Calculated properties

Crystal & Symmetry & Case & Functional & Remark & Result & expt. \\
\hline
β-Si$_{2}$W & - & Mo dopant on a W site (MoW), 1 in 9 & HSE06 & - & calculated widest gap near the Fermi level 0.458 eV; calculated gap between filled and empty levels 0.458 eV & Si2W (hexagonal, P6222): band gap = 0.4 eV (film, thermal gap from intrinsic region above 800 K, metastable phase, sheet resistivity vs temperature) \\
monoclinic Al$_{2}$As$_{2}$In$_{3}$P$_{3}$ & Cm & neutral antisite Al on the In sublattice (AlIn) (site 1 of 3), 30-atom cell, from the pure elements & PBE+D3(BJ) & doubtful: it includes the strain energy of another functional's geometry & formation energy -0.74 eV & - \\
rhombohedral B$_{2}$NP & R3m & (11$\bar{2}$0)-oriented surface, 8.6 Å film & LDA & - & electron affinity 4.89 eV & - \\
orthorhombic NiPdSi$_{2}$ & Pmmn & (010)-oriented surface, 8.2 Å film & PBEsol & - & calculated band gap 0.00 eV & - \\
NTi & - & (110)-oriented surface, 7.4 Å film & PBEsol & - & mean distance to the nearest neighbour 2.014 Å; distance between the film's outermost nuclei 5.894 Å; shortest distance between two atoms 1.970 Å & - \\
trigonal Al$_{4}$Bi$_{2}$PSb & P3m1 & (11$\bar{2}$0)-oriented surface, 4.3 Å film & r2SCAN & - & electron affinity 3.57 eV & - \\
Bi2Te3-type In2Te3 & R-3m & - & PBE & - & volume 31.6 Å³ per atom & In2Te3 (F-43m): volume = 35.18 Å³/atom (diffraction) \\
monoclinic Al$_{3}$Ga$_{2}$N$_{6}$Sc & C2/m & - & RPBE & - & calculated smallest direct gap 3.005 eV & - \\
monoclinic MoS$_{4}$W & Pm & - & PBE+D3(BJ) & - & mean spacing of the layers 6.019 Å & - \\
Fe2PtPd & P4/mmm & - & PET-OMat-S (machine-learned potential) & - & formation energy -0.15 eV per atom & - \\
Cu3AgBr4 & P-42m & neutral Cu-on-Ag antisite, under -2% of biaxial strain in the (001) plane (on the ordered crystal's own axes), 32-atom cell, from the pure elements & PBE & - & formation energy 0.15 eV & - \\
orthorhombic Al$_{8}$Cu$_{3}$Ru & C222 & Zn dopant on a Cu site (ZnCu) (site 2 of 3), 1 in 9 & LDA & - & lattice constant a 4.863 Å; lattice constant b 8.421 Å; lattice constant c 8.538 Å; mean distance from the doped site to its 10 nearest neighbours 2.593 Å; change in volume per atom 0.869 % & - \\
cubic Mg$_{3}$O$_{4}$Zn & Pm$\bar{3}$m & - & PBEsol & - & density 4.444 g/cm³; mean distance to the nearest neighbour 2.114 Å; lattice constant a 4.228 Å; mean distance from Mg to its 6 nearest neighbours 2.114 Å; mean distance from Zn to its 6 nearest neighbours 2.114 Å & - \\
SnSSe & P3m1 & Sb substituting for Sn (next to 6 S), 1 in 8 & PBE+D3(BJ) & - & lattice constant a 3.759 Å; lattice constant c 11.76 Å; mean distance from the doped site to its 6 nearest neighbours 2.663 Å; change in volume per atom -0.050 % & - \\
orthorhombic MgO$_{2}$Zn & Amm2 & neutral O monovacancy (VO) (site 6 of 6), 24-atom cell & HSE06@PBE & - & calculated widest gap near the Fermi level 2.291 eV; calculated gap between filled and empty levels 2.291 eV & MgO2Zn (alloy, P63mc): band gap = 4.5 eV (film) \\
tetragonal GePd$_{2}$Si & P4/mmm & (110)-oriented surface, 6.5 Å film & PET-MAD-S 1.6 (machine-learned potential) & - & surface energy 0.87 J/m² & - \\
ScNbS2Se2 & P3m1 & - & LDA & - & density of states within about 0.4 eV of the Fermi level 0.698 states/eV per atom & - \\
trigonal AlN$_{3}$ScY & P3m1 & neutral antisite Al on the Y sublattice (AlY), 24-atom cell & HSE06 & - & calculated widest gap near the Fermi level 1.700 eV; calculated gap between filled and empty levels 1.700 eV & - \\
monoclinic BiBrCdS$_{2}$ & C2/m & (100)-oriented surface, 6.6 Å film & PBEsol & - & ionization potential 4.90 eV & - \\
monoclinic Mo$_{2}$N$_{5}$W$_{3}$ & Cm & Ta dopant on a W site (TaW) (site 3 of 3), 11.1% Ta & AM05 & - & density of states within about 0.4 eV of the Fermi level 0.506 states/eV per atom & - \\
tetragonal N$_{4}$O$_{3}$Si$_{3}$Y$_{2}$ & P$\bar{4}$2$_{1}$m & (100)-oriented surface, 7.6 Å film & r2SCAN & - & electron affinity 2.78 eV & - \\
low quartz (O$_{2}$Si) & - & - & HSE06+D3(BJ) & - & calculated smallest direct gap 7.877 eV & O2Si (P42/mnm): optical gap = 8.75 eV (single crystal, 290 K, optical absorption threshold) \\
hexagonal AlGaN$_{6}$Sr$_{6}$ & P$\bar{6}$ & C dopant on a N site (CN) (next to 1 Ga), 1 in 12 & r²SCAN+D3(BJ)-ATM & - & calculated widest gap near the Fermi level 0.501 eV; calculated gap between filled and empty levels 0.501 eV & - \\
TaNbO5 & P21/m & (010) surface, 5.7 Å film & PBE & doubtful: it includes the strain energy of another functional's geometry & surface energy 0.61 J/m² & - \\